Crystal & Space group & System & measured & Method & Remark & Result \\
\hline
Na$_2$GeSeTe & P2$_1$/m & - & - & r2SCAN meta-GGA & doubtful & reciprocal of the direction-averaged inverse hole effective mass 0.345 m_0 \\
Cu2ZnSiS4 & Pmn21 & +0.75% uniaxial strain along [001] & - & DFT (PBEsol) & - & softest optical mode frequency at q = 0 (negative if unstable) 64.22 cm-1; relative permittivity ε$_r$ (electronic contribution, averaged over directions) 7.703; mean long-wavelength refractive index 2.775 \\
Cu$_2$HgSiSe$_3$S & Cm & - & - & GAM & - & formation energy per atom -0.19 eV per atom \\
BeSe & P42/mnm & -1% uniaxial strain along [001] & - & HSE06 hybrid DFT & - & average volume per atom 17.7 Å^3/atom \\
Ti$_2$VMoN$_2$ & Imm2 & -1% axial strain in the [001] direction & - & r2SCAN+rVV10 & - & calculated VBM–CBM gap 0.00 eV \\
Cu4AlGaS6 & Cm & +1.2% biaxial strain in the (001) plane & - & HSE06 hybrid DFT & - & electronic DOS in a window of about ±0.4 eV centered on the Fermi energy 0.389 states/eV per atom; energy difference ΔE with respect to the unstrained lattice 2.254 meV atom⁻¹; mean biaxial stress (tension positive) 1.581 GPa \\
monoclinic Ba$_2$BiTaO$_6$ & - & - & - & HSE06 hybrid DFT & - & ⟨d⟩ from the Bi site to its 6 NNs 2.340 angstrom \\
TaSiP$_2$ & Amm2 & - & - & r2SCAN meta-GGA & - & electronic DOS in a window of about ±0.2 eV centered on the Fermi energy 0.375 states/eV per atom; Fermi-surface average of v$_F$ 4.609 10⁵ m/s \\
ordered Si$_{0.5}$Ge$_{0.5}$ & P3m1 & at 3 GPa & - & HSE06 hybrid DFT & - & softest optical mode frequency at q = 0 (negative if unstable) 61.11 cm-1 \\
wolframite-type ScNbO$_4$ & - & - & band gap 4.8 eV (monoclinic wolframite-type, powder, UV-vis diffuse reflectance) & HISS+SOC & - & calculated VBM–CBM gap 5.97 eV \\
TiSi$_2$C$_3$ & P3m1 & (10$\bar{1}$0) in-plane biaxial strain of +1% & - & r2SCAN meta-GGA & - & average volume per atom 11.4 Å^3/atom \\
Ir$_2$NiSi$_6$ & P$\bar{3}$m1 & - & - & DFT (PBEsol) & without LO-TO splitting & highest Γ-point phonon frequency 381 cm-1 \\